* tetragonal ordered Si0.5Ge0.5C in P-4m2, tetragonal: PET-OMAD-S (machine-learned potential) formation energy 0.1 eV atom⁻¹
* tetragonal SnO, freestanding sheet, 1 layer: PBE+D3(BJ) cleavage energy Ecl 0.5 J/m2
* orthorhombic ordered Sn0.5Si0.5O2 in Pmmm, orthorhombic: DFT (r2SCAN) incompressibility 246 GPa
* orthorhombic Ga2AlPAs2(010) slab in Imm2, orthorhombic, 4.0 Å film: SCAN ionization potential 5.5 eV
* Ga3NPAs in P3m1, Ge substituting for P, 1 in 4: DFT (LDA) N(E) within ~0.4 eV of EF 0.140 states/eV per atom
* Al2NP in P3m1, (11-20) surface, 5.2 Å film: DFT (LDA) (remark: doubtful: it includes the strain energy of another functional's geometry) surface energy 1.0 J/m2
* tetragonal TiNbN2 in I41/amd, tetragonal: DFT (PBE) a 4.341 Å, lattice parameter c 8.678 Å, crystal density 6.856 g/cm^3, ⟨dNN⟩ 2.138 Å, closest atom–atom distance 2.127 Å
* trigonal In2GaAsSb2 in P3m1, trigonal, Al_In (next to 3 As and 1 Sb), 1 in 8: DFT (PBE) a 4.461 Å, lattice parameter c 10.95 Å, mean dopant–neighbour distance over the 4 closest atoms 2.611 Å, lattice volume change on a per-atom basis -1.834 %
* trigonal PtSSe in P3m1, trigonal, N_S (site 4 of 4), 25% N: r²SCAN+rVV10 N(E) within ~0.4 eV of EF 0.230 states/eV per atom
* theta-Al2O3, neutral Va_Al (6-fold site), 30-atom cell: r²SCAN+D3(BJ)-ATM total magnetization of the cell 3 μB, largest atomic spin magnetic moment 0.605 μB
* trigonal LaScTe3 in P3m1, trigonal, freestanding sheet, 1 layer: hybrid DFT (HSE06) theoretical band gap Eg 1.4 eV
* β-NaS(11-20) slab, 4.5 Å film: DFT (LDA) conduction band minimum below the vacuum level 2.1 eV
* hexagonal Ta2VN3 in P-6, hexagonal, Nb_Ta (6-fold site), under -2.25% of biaxial strain in the (0001) plane, 25% Nb: DFT (LDA) a 4.943 Å, lattice parameter c 2.829 Å, mean dopant–neighbour distance over the 6 closest atoms 2.102 Å, lattice volume change on a per-atom basis -0.116 %
* tetragonal MnFePtNi(110) slab in P4mm, tetragonal, 5.7 Å film: DFT (PBEsol) net magnetic moment μ 2.0 μ_B/atom
* 2H-AlN: PET-MAD-S 1.6 (machine-learned potential) volume 10 Å³/atom; vs experiment: volume = 10.43 Å³/atom (diffraction)
* orthorhombic LaTiO3(001) slab, 8.3 Å film: DFT (PBE) theoretical band gap Eg 0.0 eV; vs experiment: bulk LaTiO3 (orthorhombic perovskite, Pbnm, Pnma): band gap = 0.2 eV
* MnPtSeS3, freestanding sheet: PBE+U (remark: doubtful: it includes the strain energy of another functional's geometry) mixing enthalpy ΔH_mix with respect to MnPtS4 and MnPtSe4 in the same 2D structure 4.774 meV/atom
* SrCaSnPbO6 in I-4: DFT (PBE) theoretical band gap Eg 1.0 eV
* orthorhombic ordered Mg0.125Zn0.875O in Amm2, orthorhombic, neutral Va_Zn (site 2 of 4), 32-atom cell, from the pure elements: DFT (LDA) (remark: doubtful: it includes the strain energy of another functional's geometry) energy of formation 5.8 eV
* rhombohedral RuIrSi4(11-20) slab in R-3m, rhombohedral, 7.6 Å film: PET-OMat-S (machine-learned potential) surface energy 1.3 J/m2
* monoclinic SnGeS2Se2 in C2/m, monoclinic, freestanding sheet, 2 layers: r²SCAN+D3(BJ) conduction band minimum below the vacuum level 5.6 eV
* trigonal Zn2PI(11-20) slab in P3m1, trigonal, 8.1 Å film: revPBE+D3 (remark: doubtful: it includes the strain energy of another functional's geometry) surface energy 0.5 J/m2
* InGaN2 in P3m1, (11-20) surface, 5.0 Å film: DFT (PBEsol) ionization potential 5.3 eV
* tetragonal ordered Hf0.75Zr0.25O2 in I-42m, tetragonal, neutral Li_i, 24-atom cell: DFT (LDA) total magnetization of the cell 1 μB, largest atomic spin magnetic moment 0.476 μB